DFT results

| Compound | Symmetry | System | Method | Result | measured |
|---|---|---|---|---|---|
| monoclinic RbAgF5 | C2/m | - | r2SCAN+D3(BJ) | density of states within about 0.2 eV of the Fermi level 0.073 states/eV per atom | - |
| MgRh2NiC | P4/mmm | - | DFT-HSE06 | elastic constant C33 341.6 GPa; elastic constant C44 80.19 GPa; Poisson's ratio (Hill average) 0.294; longitudinal speed of sound in a polycrystal 6.558 km/s; transverse speed of sound in a polycrystal 3.544 km/s; elastic Debye temperature 512.2 K | - |
| rhombohedral HfS2 | R-3m | uniaxial strain ε = +1% along [0001] | HSE06+D3 | theoretical band gap 1.87 eV | unstrained HfS2 (1T octahedral layered, P-3m1): band gap = 1.96 eV |
| trigonal Ag2Al7 | P-31m | - | PET-OMat-S (machine-learned potential) | shear modulus (Hill average) 22.91 GPa; Young's modulus (Hill average) 62.68 GPa; elastic constant C11 110.0 GPa; elastic constant C12 57.34 GPa; elastic constant C13 69.44 GPa; elastic constant C33 100.8 GPa | - |